According to PBE+D3(BJ), an atomically thin sheet of Ti2N2ClBr (R3m) (3 monolayers) (remark: doubtful) has a work function of 5.17 eV.
At the r2SCAN level, the Si4C (100) surface (I-4m2) (3.5 Å thick film) shows an ionization potential of 4.59 eV.
According to PBE, NiS (Fm-3m) has a density of states within about 0.2 eV of the Fermi level of 0.649 states/eV per atom and a mean Fermi velocity of 6.956 10⁵ m/s.
At the r2SCAN level, the Si2N2O (010) surface (Cmc21) (5.5 Å thick film) shows an ionization potential of 6.56 eV.
At the PET-OMat-S (machine-learned potential) level, a Fe substitutional on Co (Fe_Co) (site 2 of 2) in NiCo3Si8 (Fmmm) (1 out of 6) shows a substitution energy of 0.50 eV.
According to r2SCAN, CdSr (Pm-3m) has a density of states within about 0.4 eV of the Fermi level of 0.704 states/eV per atom.
According to PBEsol, CuAu-type PtNi has a net magnetic moment of 0.52 μB per atom. Experimentally, PtNi (disordered, Fm-3m) has a saturation moment per atom of 0.25 μB (disordered, vibrating sample magnetometer).
According to optB88-vdW, PdSeO3 (P21/m) (remark: doubtful) has a mean electron effective mass of 2.21 electron masses.
At the PET-OMat-S (machine-learned potential) level, the WN (10-10) surface (P63mc) (10.0 Å thick film) (remark: doubtful: the cells may differ in a second way, such as a distortion that only some of them made, so their differences needn't come from the stated change) shows a surface energy of 0.88 J/m².
According to r2SCAN, Al substituting for Cu (site 1 of 5) in MgCu5S6 (Cm) (10% Al) has a density of states within about 0.4 eV of the Fermi level of 0.675 states/eV per atom.
According to PBEsol, HfSiC2 (Cm) has a formation energy of -0.07 eV per atom.
At the r2SCAN level, the B20 NiSi (001) surface (4.5 Å thick film) shows a work function of 4.80 eV. In experiments on NiSi (Pnma), the work function is 4.84 eV (approximate value).
According to SevenNet-l3i5 (machine-learned potential), a Ta substitutional on Hf (Ta_Hf) in ordered Hf0.5Zr0.5N (P4/mmm) (1 out of 8) has a substitution energy of 1.64 eV.
According to revPBE, Al2LiNaSi4O12 (C2) (remark: doubtful: it includes the strain energy of another functional's geometry) has a formation energy of -2.60 eV per atom.
At the revPBE level, BaSrSbVO6 (Pm) shows a density of states within about 0.4 eV of the Fermi level of 0.155 states/eV per atom, a spin polarisation near the Fermi level of 67.71 % and a largest spin moment on one atom of 0.668 μB.
At the rVV10 level, CdSnSSe (R3m) shows a volume of 29.9 Å³ per atom.
According to rSCAN, the CsGeBr2Cl (010) surface (Cm) (4.0 Å thick film) has an electron affinity of 2.29 eV.
According to SCAN, PrMg3 (Fm-3m) (remark: not the ground state; doubtful) has a density of states within about 0.4 eV of the Fermi level of 1.443 states/eV per atom and a spin polarisation near the Fermi level of 69.84 %.
At the PBE+D3(BJ) level, trigonal Te (P3121) shows a lattice constant a of 4.298 Å and a lattice constant c of 5.955 Å. In the lab, it shows a = 4.457, c = 5.929 Å (trigonal, 300 K).
According to PBE, InAuSb2 (R3m) has a volume of 33.0 Å³ per atom.
According to LDA, the AlGaInP3 (11-20) surface (P3m1) (8.0 Å thick film) has an electron affinity of 4.22 eV.
At the r2SCAN+rVV10 level, a neutral Nb antisite on the W site (Nb_W) (site 1 of 3) in W3NbSe8 (Pmm2) (24-atom cell, μi = μi(pure element)) (remark: doubtful: it includes the strain energy of another functional's geometry) shows a formation energy of -0.99 eV.
At the PET-OMAD-S (machine-learned potential) level, the fcc Pt (001) surface (7.9 Å thick film) shows a surface energy of 2.06 J/m². In experiments on Pt (Fm-3m), the mean surface energy is 2.49 J/m² (by extrapolating the liquid's surface tension to 0 K).
At the PET-OMat-S (machine-learned potential) level, Al3Ti4Si4Ge (C2) shows a transverse speed of sound in a polycrystal of 3.927 km/s and an elastic Debye temperature of 524.8 K.
According to HSE06, an atomically thin sheet of SnSb2Se2Te2 (R3m) (2 monolayers) (remark: doubtful: the step to a band edge, which was taken from another method's bands, may not hold here) has a calculated smallest direct gap of 0.272 eV.
According to PBE+U, ReO3 (P6322) (+1.5% biaxial strain in the (0001) plane) (remark: doubtful: the average over energy may be far from the value at the Fermi level itself, and can even change the other way) has a density of states within about 0.4 eV of the Fermi level of 0.264 states/eV per atom.
According to PET-OMAD-S+D3(BJ) (machine-learned potential), ordered MoSe1.4Te0.6 (Cm) has a shear modulus (Hill average) of 39.55 GPa, a Young's modulus (Hill average) of 99.78 GPa and a Poisson's ratio (Hill average) of 0.262.
At the PET-OMAD-S (machine-learned potential) level, Rb3Cs3Cl3IBr2 (Cmm2) shows a volume of 35.0 Å³ per atom.
According to PBE, an atomically thin sheet of ordered Al0.5Ga0.5N has an ionization potential of 5.30 eV.
At the PBE level, a neutral Rb vacancy (12-fold site) in Rb3TaO8 (I-42m) (24-atom cell) shows a calculated widest gap near the Fermi level of 3.295 eV and a calculated gap between filled and empty levels of 0.000 eV.
According to PBE+D3, the (010) surface of Na2Ag3Cl5 (C2/m) (7.9 Å film) has an ionization potential of 5.10 eV.
According to AM05, a neutral missing In atom (v_In) (next to 4 P) in AlIn2P2Sb (Imm2) (30-atom cell, μi = μi(pure element)) (remark: doubtful: it includes the strain energy of another functional's geometry) has a formation energy of 3.53 eV.